Hf3Eu2Ba2O10 (I4/mmm) by GGA-PBE → V/N 15.1 Å³/atom
TaGdSr2O6 (I4/m) by HSE06 hybrid DFT → calculated band-gap energy 5.24 eV
AgCs2FrAt4 (Cm) by r2SCAN meta-GGA → calculated minimum direct band gap 2.67 eV
PdAg2O4 (P42/mmc), spin-paired calculation by GGA-PBE → ΔE_f -0.11 eV atom⁻¹
Ir2GdGe2 (P4/nmm) by r2SCAN meta-GGA → maximum atomic magnetic moment μ_max 7.09 μB, net magnetization 0.00 T, abs((N_↑ − N_↓)/(N_↑ + N_↓)) at E_F 0.0 %, magnetic energy difference ΔE = E_other − E_FM (lowest-energy other order) -5 meV per magnetic atom
Pt3Sr4Ge5 (R3) by r2SCAN meta-GGA → calculated band-gap energy 0.00 eV
Rb2Au3 (Immm) by r2SCAN meta-GGA → calculated density 8.68 g cm⁻³, formation energy ΔE_cp relative to the most competing phases -35 meV per atom, cohesive energy 2.69 eV atom⁻¹, DOS(E_F) 0.19 per eV per atom
LiNbVF6 (P42nm) by r2SCAN+U → net spin moment 0.00 Bohr magnetons per atom
Ba2LaRuO6 (R-3) by r2SCAN meta-GGA → maximum atomic magnetic moment μ_max 1.61 μB, net magnetization 0.00 T, magnetic energy difference ΔE = E_other − E_FM (lowest-energy other order) -33 meV per magnetic atom [experimental value: Ba2LaRuO6 (P-1): ordered moment = 1.96 μB (powder, for Ru, neutron diffraction)]
NbCo8S8 (Fm-3m) by GGA-PBEsol → net spin moment 0.00 Bohr magnetons per atom
Sc2ZnS4 thiospinel by an optimally tuned hybrid with spin-orbit coupling → calculated band-gap energy 1.92 eV [experimental value: band gap = 2.07 eV (powder, diffuse reflectance)]
In2BaAs2 (P2/m) by r2SCAN+rVV10 → V/N 29.5 Å³/atom
Cs4Sn3I2Br10 (Cm), no spin by r2SCAN+rVV10 → ΔE_f -1.33 eV atom⁻¹
Ba2YO3Cl (P4/nmm) by HSE06 hybrid DFT → calculated band-gap energy 4.93 eV
NbOCl3 (P-421m) by r2SCAN+rVV10 → shear modulus of elasticity 11.8 GPa, Young's modulus E 29 GPa
Ta2NaH7 (Cmcm) by GGA-PBE → ΔE_f -0.16 eV atom⁻¹
NiFeP (P-62m) by GGA-PBE → V/N 11.0 Å³/atom
MnZnS2 (P-4m2) by r2SCAN meta-GGA → maximum atomic magnetic moment μ_max 4.11 μB, net magnetization 0.00 T, magnetic energy difference ΔE = E_other − E_FM (lowest-energy other order) -178 meV per magnetic atom
CoHf2H5 (I4cm) by r2SCAN meta-GGA → net spin moment 0.14 Bohr magnetons per atom
LiIrP2 (P63/mmc) by r2SCAN meta-GGA → ΔE_f -0.64 eV atom⁻¹
ZrMgCu2O4 (C2/m) by r2SCANh → calculated band-gap energy 2.93 eV
LiYMgNiAl2 (Cmcm) by GGA-PBE → V/N 19.2 Å³/atom
AlSc2 (P-62c) by r2SCAN meta-GGA → calculated density 2.97 g cm⁻³, formation energy ΔE_cp relative to the most competing phases 44 meV per atom, cohesive energy 4.21 eV atom⁻¹, DOS(E_F) 0.60 per eV per atom
Cs2TiBr6 (Fm-3m) by r2SCAN+rVV10 → V/N 33.2 Å³/atom